Computed values

crystal & space group & case & lab value & functional & remark & result \\
\hline
SrZnCl4 & I41/a & - & - & DFT (r2SCAN) & - & κph,a (300 K, r2SCAN BTE) 1.48 W/(m·K); b-axis lattice thermal conductivity at 300 K from the Boltzmann transport equation with r2SCAN 1.48 W/(m·K); r2SCAN BTE lattice thermal conductivity along c at 300 K 1.19 W/(m·K); phonon mean free path at which the normalized cumulative κL reaches 0.5 (BTE with r2SCAN, T = 300 K) 14.6 nm; isotopically pure average lattice thermal conductivity at 300 K (r2SCAN, BTE) 1.40 W/(m·K); 4-phonon to total scattering rate ratio for heat-carrying modes (phonon BTE, r2SCAN, 300 K) 11.6 % \\
Th2C3 & I-43d & - & - & DFT (r2SCAN) & - & ΔEf -0.38 eV per atom \\
SnW2O8 & P2/c & - & - & Boltzmann equation in the hybrid HSE06 & - & HSE06 BTE fraction of phonon thermal conductivity arising from intermode tunneling at 300 K 3.59 %; max-to-min anisotropy ratio of the phonon thermal conductivity at 300 K from HSE06 BTE calculations 1.39; HSE06 lattice thermal conductivity along the least conductive direction at 300 K 7.70 W/(m·K); average phonon linewidth as a percentage of frequency at 300 K from a BTE calculation at the HSE06 level 1.40 %; average lattice thermal conductivity at 300 K from the Boltzmann transport equation (HSE06) 8.90 W/(m·K) \\
Mg2Zr & C2/m & - & - & DFT (r2SCAN) & - & net magnetic moment μ 0.00 Bohr magnetons per atom \\
MgAg5(151) & Cmmm & - & - & DFT (r2SCAN) & - & E_surf 1.02 J/m² \\
Ca3Au2Bi(01-12) & P-3m1 & - & - & r²SCAN+rVV10 & - & workfunction 3.12 eV \\
Mo5Cr11(100) & Pm & - & - & r²SCAN+rVV10 & - & E_surf 3.02 J/m² \\
Mg3Zr2O7 & Cmcm & - & - & DFT (r2SCAN) & - & net magnetic moment μ 0.00 Bohr magnetons per atom \\
HfB2O5 & P21/c & - & - & r²SCAN0 & - & net magnetic moment μ 0.00 Bohr magnetons per atom \\
Ru2CrGe & Fm-3m & - & - & DFT (r2SCAN) & - & volume 13.3 Å³/atom \\
Mg2ZrO4 & C2/m & - & - & DFT (r2SCAN) & - & ΔEf -3.23 eV per atom \\
perovskite SrHfS3 & Pnma & - & - & G₀W₀@r²SCAN & - & onset of fast impact ionization (II) by conduction electrons in one-shot GW 6.3 eV; theoretical G0W0 band gap used for the impact ionization rates 2.67 eV; G0W0 electron lifetime at 15 eV above the CBM 0.59 fs \\
breithauptite (NiSb) & - & - & volume 17.22 Å³/atom (diffraction) & DFT (r2SCAN) & - & volume 17.1 Å³/atom \\
Sb4Te2Se & R-3m & - & - & r²SCAN+D4 & - & ΔEf -0.13 eV per atom \\
HfVMo & Imma & - & - & r²SCAN, from the Fermi surface & - & mean free-carrier plasma frequency ωpl 4.08 eV \\
RbHg2In4(301) & I4/mmm & - & - & r²SCAN+rVV10 & - & workfunction 3.38 eV \\
CoAl3O6 & R3 & gap: G0W0, wavelength: 193, period: 100, width: 30, height: 150 & - & r²SCAN with the gap of G₀W₀@r²SCAN, with independent particles & - & refractive index n of the film at 193 nm 1.97; k_film(193 nm) 1.05 \\
A15 Mo3Ir & - & - & - & G₀W₀@r²SCAN & - & G0W0 electron lifetime at 2 eV 6.6 fs; single-shot GW inelastic MFP of excited electrons at 2 eV 2.5 nm; single-shot GW inelastic MFP of excited electrons at 5 eV 1.1 nm; inelastic lifetime τ of 2 eV holes in the G0W0 approximation 7.9 fs; G0W0 hole inelastic mean free path at 2 eV 2.4 nm \\
Al2Ge4O11 & P-1 & - & - & r²SCAN+rVV10 & - & net magnetic moment μ 0.00 Bohr magnetons per atom \\
Sr2Zn3As2O2 & I4/mmm & - & - & ensemble Monte Carlo (on r²SCAN's valleys corrected by HSE06) & with imaginary phonons left out & electron velocity roll-off from the peak field Ep to 2E_p 30 %; maximum electron drift velocity 1.66 10⁷ cm/s; electric field to reach 90% of the maximum electron drift velocity 77 kV/cm; electron drift mobility in the field direction from Monte Carlo simulation 260 cm2/V·s; electric field at peak electron drift velocity 100 kV/cm; electron ⟨E⟩ at 20 kV/cm 0.045 eV \\
SmNi4As2 & P42/mnm & - & - & DFT (r2SCAN) & - & bulk modulus K 156 GPa \\
Ti3GeN & Cmcm & - & - & Meep, on r²SCAN & - & wire-grid polarizer extinction ratio at 248 nm 35.9 dB; wire grid polarizer transmission (248 nm) 43 % \\
Cd2CP2O6Cl2·5H2O & P-1 & - & - & DFT (r2SCAN) & - & clamped-ion permittivity ε∞ computed with the r2SCAN functional 2.70 \\
ordered CdSiAs0.5P1.5 & C2 & - & - & phonons at Γ and the response to a field (r²SCAN) & - & static dielectric constant εs (AMSET input) 12.5; effective polar optical phonon energy ħω_po 35 meV \\